Lattice constant c: theory against experiment

GdCd3 (P63/mmc). Calculations give 4.899 Å with PBEsol. Experiment gives 4.933 Å (powder X-ray diffraction).

gamma-Nb4N3 (I4/mmm). Calculations give 8.51 Å with LDA, 8.651 Å with PBE, 8.577 Å with PBEsol and 8.615 Å with r2SCAN. In the lab it is 8.683 Å (γ).

CuMn2InSe4 (I-42m). Calculations give 11.52 Å with PBEsol. Measurements give 11.574 Å (powder X-ray diffraction).

RbAu5 (P6/mmm). Calculations give 4.461 Å with r2SCAN and 4.408 Å with LDA. Measurements give 4.448 Å (diffraction).

Ba2Fe2OS2F2 (I4/mmm). Calculations give 19.1 Å with PBEsol and 19.23 Å with r2SCAN. Measurements give 19.088 Å.

Cu3P (P-3c1). Calculations give 7.208 Å with PBE. In the lab it is 7.149 Å and 7.14 Å (D0_21).

PbSb2O6 (P-31m). Calculations give 5.448 Å with HSE06, 5.405 Å with r2SCAN, 5.366 Å with PBEsol and 5.471 Å with PBE. Measurements give 5.37 Å (PbSb2O6 type), 5.375 Å (hexagonal, X-ray diffraction), 5.372 Å (diffraction) and 5.379 Å (diffraction).

CdCN2 (R-3m). Calculations give 14.62 Å with rev-vdW-DF2, 14.58 Å with r2SCAN, 14.53 Å with PBEsol and 14.53 Å with HSE06. Measurements give 14.555 Å (diffraction).